Calculated properties

| Crystal | Symmetry | System | measured | Functional | Remark | Result |
|---|---|---|---|---|---|---|
| YZr2Al | P4/mmm | - | - | optPBE-vdW | - | heat of formation -0.20 eV/atom |
| half-Heusler HfPdSn | - | +1.2% isotropic strain within the (111) plane | - | revM11 | - | computed E_g (direct) 5.758 eV |
| Li2Tl2SSe3 | C2 | - | - | HSEsol | - | cell volume per atom 25.4 Å3/atom |
| Ga3BP4 | P-4m2 | - | - | PET-OMAD-S (machine-learned potential) | - | c44 70.87 GPa; VRH Poisson's ratio 0.255; hardness (Vickers, empirical estimate) 8.603 GPa; longitudinal sound velocity v_l (polycrystalline) 6.542 km s⁻¹; shear sound speed (polycrystalline) 3.754 km s⁻¹; Debye temperature (elastic) 476.8 K |
| Ta8Pd | I4/mmm | under 3 GPa | - | GGA-PBEsol | - | cell volume per atom 17.1 Å3/atom |
| Cs2RbTlCl4 | I4/mmm | -2% strain applied along the [001] axis | - | r2SCAN0 | - | cell volume per atom 38.2 Å3/atom |
| Cu2CdGeTe4 | I-42m | - | - | HSE06 | - | computed bandgap energy 0.67 eV |
| KMgAgTe2 | I-4m2 | - | - | LDA | - | computed bandgap energy 1.42 eV |
| IrAl4 | R-3m | - | - | PET-OMat-S (machine-learned potential) | - | cell volume per atom 15.6 Å3/atom |
| Ga2GeTe | I-42d | under 4 GPa | - | PET-OMat-S (machine-learned potential) | - | cell volume per atom 25.7 Å3/atom |
| rock-salt ZrN | Fm-3m | - | volume = 11.99 Å³/atom (diffraction) | r2SCAN-L | - | cell volume per atom 12.1 Å3/atom |
| KNbO3 | P4mm | - | - | r²SCAN | - | computed E_g (direct) 2.905 eV |
| Rb2NaRhH6 | P-3m1 | - | - | r²SCAN | - | ρ 2.820 g/cm^3; average distance from each atom to its closest neighbor 1.979 angstrom; cell length a 6.067 angstrom; c-axis lattice parameter 5.594 angstrom; Rb–neighbour distance averaged over the 9 closest atoms 2.999 angstrom |
| orthorhombic SiS2 | - | -3% strain applied along the [100] axis | unstrained SiS2 (Ibam): volume = 24.96 Å³/atom (diffraction) | PBEsol+D3(BJ) | doubtful: it relaxed to a cell whose proportions differ from the given one's by over 8% | cell volume per atom 22.0 Å3/atom |
| Cs3RbAg2Bi2 | Pm | - | - | HSE06 | - | computed bandgap energy 1.23 eV |
| KBrI2 | P6_3/mmc | - | - | r2SCAN+D3(BJ) | - | static k value 7.4 |
| PtSnSeS2 | C2/m | - | - | r2SCAN+rVV10 | - | minimum optical phonon frequency ω_min at the Γ point (imaginary modes negative) 29.44 cm⁻¹ |
| Ag4Al | Immm | at 5 GPa | - | HSE06 | - | minimum optical phonon frequency ω_min at the Γ point (imaginary modes negative) 61.36 cm⁻¹ |
| SiC | C2/m | -2.4% uniaxial strain along [100] | - | GFN1-xTB (tight binding) | - | minimum optical phonon frequency ω_min at the Γ point (imaginary modes negative) 205.0 cm⁻¹ |
| ZnRh2In | Fm-3m | at the lattice parameters of LiRh2In | - | GGA-PBEsol | - | minimum optical phonon frequency ω_min at the Γ point (imaginary modes negative) 175.7 cm⁻¹ |
| LaBS3 | C2/m | - | LaBS3 (Pna21): band gap = 2.9 eV (powder, diffuse reflectance) | B3LYP+SOC | - | computed E_g (direct) 3.359 eV |
| MoCuAl4 | I4/mmm | - | - | EAM (force field) | - | minimum optical phonon frequency ω_min at the Γ point (imaginary modes negative) -110.7 cm⁻¹ |
| Au4Cu2Ga | I4/mmm | - | - | LDA | doubtful: it includes the strain energy of another functional's geometry | heat of formation -0.05 eV/atom |
| Rb4RhO4 | C2/m | - | - | MACE-MPA-0 (machine-learned potential) | - | Voigt–Reuss–Hill shear modulus 13.00 GPa; Hill-averaged Young's modulus 33.57 GPa; VRH Poisson's ratio 0.291; longitudinal sound velocity v_l (polycrystalline) 3.241 km s⁻¹; shear sound speed (polycrystalline) 1.761 km s⁻¹; Debye temperature (elastic) 207.5 K |
| CsAgAlF6 | C2 | - | - | SevenNet-l3i5 (machine-learned potential) | doubtful | Voigt–Reuss–Hill shear modulus 10.65 GPa; Hill-averaged Young's modulus 28.68 GPa; VRH Poisson's ratio 0.347; longitudinal sound velocity v_l (polycrystalline) 3.534 km s⁻¹; shear sound speed (polycrystalline) 1.712 km s⁻¹; Debye temperature (elastic) 213.2 K |
| rock-salt SrO | - | - | highest zone-centre phonon = 227 cm⁻¹ (infrared dielectric response) | rigid-ion Morse (force field) | without LO-TO splitting | highest-frequency Γ mode without LO–TO splitting 298 cm⁻¹ |
| Na2MnSnS4 | I-4 | at the lattice parameters of Na2MnSnSe4 | - | HSE06 | doubtful: it relaxed to a cell whose proportions differ from the given one's by over 8% | max. atomic spin moment m_s 4.551 μB |
| ordered NbMo0.5W0.5 | Ama2 | - | - | vdW-DF3-opt2 | - | cell volume per atom 16.9 Å3/atom |
| Cs2Rb2Mg3CdP4 | Fmm2 | - | - | GGA-PBEsol | - | electron band mass 0.24 mₑ |
| Ni7Al | I4/mmm | -0.75% isotropic strain within the (100) plane | - | r²SCAN | - | cell volume per atom 10.7 Å3/atom |
| NbNi2Al3 | P4/mmm | - | - | r²SCAN | - | cell volume per atom 13.3 Å3/atom |
| LiCa4P3N6 | Im-3m | - | - | r²SCAN | - | mean density of states in a window of roughly ±0.4 eV centred on E_F 0.347 states/eV per atom |